Experiment gives FOY (R-3m) a band gap of 7.2 eV (powder).
Q: What does HSE give for rhombohedral FOY?
A: The calculated least direct gap is 6.64 eV and the calculated band gap with spin-orbit coupling is 6.64 eV.

Q: What does a learned potential, on slabs that it relaxed and DFT didn't give for Ba3NaO6Ta (space group R-3c, No. 167)?
A: The mean surface energy of the equilibrium shape, from slabs that a learned potential relaxed and DFT didn't is 1.01 J/m², the share of the equilibrium shape on its main form of face, from slabs that a learned potential relaxed and DFT didn't is 44 %, the flatness of the equilibrium shape, from slabs that a learned potential relaxed and DFT didn't is 1, the elongation of the equilibrium shape, from slabs that a learned potential relaxed and DFT didn't is 1.11 and the sphericity of the equilibrium shape, from slabs that a learned potential relaxed and DFT didn't is 0.94.

Q: What does the study of a defect (r2SCAN, against HSE06's band edges) give for a nitrogen substitutional on oxygen in As2Ga4O9 (space group Pmna, No. 53)?
A: The defect's formation energy in mid-gap, under the growth that favours it is 3.15 eV.

Q: What does r²SCAN give for FeGdMg11O36Si11 (space group Pm, No. 6)?
A: The calculated band gap is 1.45 eV.

Q: What does rev-vdW-DF2 give for ε-InSe?
A: The magnetic moment is 0.00 μB per atom.

Q: What does r2SCAN+rVV10 give for the AsO3Tl(0001) surface (space group R-3, No. 148)?
A: The semilocal ionisation energy is 5.22 eV and the semilocal electron affinity is 2.43 eV.

Task: estimate the r²SCAN result for Ca2CdHg3O6 (space group P-3m1, No. 164).
Answer: elongation of the equilibrium shape 2.15, flatness of the equilibrium shape 1, mean surface energy of the equilibrium shape 0.45 J/m², formation energy of a 5 nm particle -1.485 eV per atom and sphericity of the equilibrium shape 0.73

Task: estimate the r²SCAN result for BiMgO5P (space group P21/c, No. 14).
Answer: formation energy -2.38 eV per atom

Task: estimate the HSE result for UO2(SO4) (space group P-1).
Answer: calculated band gap 4.22 eV

Task: estimate the r²SCAN result for the AgAlCd2S4(102) surface (space group I-42m, No. 121).
Answer: surface energy 0.53 J/m²

Task: estimate the HSE result for Mg2O3Zn (space group Cmc21, No. 36).
Answer: calculated least direct gap 4.29 eV, density 3.79 g/cm³ and energy above competing phases 57 meV/atom

Task: estimate the r2SCAN+rVV10 result for Cd7F4O4P2S6 (space group P-4, No. 81).
Answer: bulk modulus 41 GPa

Task: estimate the r²SCAN result for CrN4Ti2V (space group I-4m2, No. 119).
Answer: largest atomic moment 2.21 μB, magnetisation 0.00 T, size of the spin polarisation at Fermi level 0.00 % and lead of parallel spins over the best other order -66 meV per magnetic atom

Task: estimate the r²SCAN result for B3O6Y (space group Pbcn, No. 60).
Answer: volume 9.7 Å³ per atom

Q: What does r²SCAN give for BCo8Ir10Mn2 (space group P63/mmc, No. 194) (remark: the magnetic order is undecided)?
A: The largest atomic moment is 3.77 μB, the magnetisation is 0.00 T, the size of the spin polarisation at Fermi level is 0.00 % and the lead of parallel spins over the best other order is -19 meV per magnetic atom.

Q: What does G0W0@r2SCAN (with r2SCAN's spin-orbit coupling added) give for CaO3Zr (space group R3c, No. 161)?
A: The calculated least direct gap by G0W0 with spin-orbit coupling is 6.79 eV and the calculated excess of the least direct gap over the band gap by G0W0 with spin-orbit coupling is 0.10 eV.